{"compound": "Co9AgCu2", "space_group": "P-1", "system": "-1.5% biaxial strain in the (001) plane", "method": "MACE-MPA-0 (machine-learned potential)", "V/N [Å^3/atom]": 12}
{"compound": "RuMo4Ni", "space_group": "P3m1", "system": "at 2.5 GPa", "method": "SOGGA", "V/N [Å^3/atom]": 14}
{"compound": "Au3Cu2", "space_group": "R-3m, #166", "method": "GGA-PBEsol", "V/N [Å^3/atom]": 15}
{"compound": "tungsten mononitride", "space_group": "P63/mmc, #194", "method": "mBEEF", "V/N [Å^3/atom]": 10, "experimental value": "WN (P-6m2): volume 10.23 Å³/atom (diffraction)"}
{"compound": "Ta2Pt", "space_group": "I4/mmm, #139", "method": "MS0", "V/N [Å^3/atom]": 16}
{"compound": "Mn2Fe5Co3", "space_group": "P2/m, #10", "method": "MEAM (force field)", "V/N [Å^3/atom]": 12}
{"compound": "HfTaSe3Te", "space_group": "P3m1, #156", "method": "vdW-DF2", "V/N [Å^3/atom]": 28}
{"compound": "BaCaCo2Si2", "space_group": "P4mm", "method": "MACE-MPA-0 (machine-learned potential)", "remark": "doubtful: it relaxed to a cell whose proportions differ from the given one's by over 8%", "V/N [Å^3/atom]": 22}